Simulation summary

When CsK2LiBr4 (Cmcm) is calculated with HSE, the calculated lowest direct bandgap is 5.59 eV, the calculated energy gap including spin-orbit interaction is 5.44 eV and the calculated minimum direct band gap with spin-orbit coupling is 5.44 eV.
We ran HSE on C₆H₁₅BaO₁₃P₃ (P-1) and found that its calculated lowest direct bandgap is 4.79 eV and its calculated energy gap including spin-orbit interaction is 4.79 eV.
When PdFe₂Br₈ (C2/m) is calculated with r²SCAN+U+rVV10, the calculated lowest direct bandgap is 1.36 eV.
We ran r²SCAN on TcCuTlF₆ (P312) and found that its calculated lowest direct bandgap is 0.44 eV and its calculated energy gap including spin-orbit interaction is 0.43 eV.
When Ac3O4I (P4/mmm) is calculated with HSE, the calculated lowest direct bandgap is 4.09 eV, the calculated energy gap including spin-orbit interaction is 3.81 eV and the calculated minimum direct band gap with spin-orbit coupling is 3.94 eV.
We ran HSE on AgCa₂P (P2₁/m) and found that its calculated lowest direct bandgap is 0.82 eV and its calculated energy gap including spin-orbit interaction is 0.38 eV.
We ran r²SCAN+rVV10 on Ba2AuP (R-3m) and found that its calculated lowest direct bandgap is 0.81 eV and its calculated energy gap including spin-orbit interaction is 0.71 eV.
We ran HSE on Zn₂Cu₂Ba₃P₄ (P-3m1) and found that its calculated lowest direct bandgap is 0.76 eV, its calculated energy gap including spin-orbit interaction is 0.29 eV and its calculated minimum direct band gap with spin-orbit coupling is 0.75 eV.
We ran HSE on YTeCl (Pmmn) and found that its calculated lowest direct bandgap is 2.21 eV, its calculated energy gap including spin-orbit interaction is 1.79 eV and its calculated minimum direct band gap with spin-orbit coupling is 2.10 eV.
Experiment gives Nb3O7F (Cmmm) a band gap of 3.39 eV (powder, UV-Vis diffuse reflectance). When Nb₃O₇F (Cmmm) is calculated with HSE, the calculated lowest direct bandgap is 3.70 eV and the calculated energy gap including spin-orbit interaction is 2.97 eV.
Experiment gives SnSrNa2S4 (R3c) a band gap of 3.12 eV (powder, optical absorption edge) and an optical gap of 3.12 eV (at an unstated temperature, from the absorption edge). When SnSrNa₂S₄ (R3c) is calculated with HSE, the calculated lowest direct bandgap is 3.37 eV, the calculated energy gap including spin-orbit interaction is 3.34 eV and the calculated minimum direct band gap with spin-orbit coupling is 3.34 eV.
When GdCsSe₂ (R-3m) is calculated with r²SCAN+rVV10, the calculated lowest direct bandgap is 2.25 eV.
When VCrRb₂S₄ (C2/c) is calculated with r²SCAN+rVV10, the calculated lowest direct bandgap is 0.57 eV.
We ran HSE on C₁₂H₉EuN₂O₈ (Cc) and found that its calculated lowest direct bandgap is 1.87 eV.
When RbTmSeS (R3m) is calculated with HSE (remark: 4f levels left out), the calculated lowest direct bandgap is 3.76 eV.
We ran HSE on CuKF₅ (Immm) and found that its calculated lowest direct bandgap is 2.66 eV.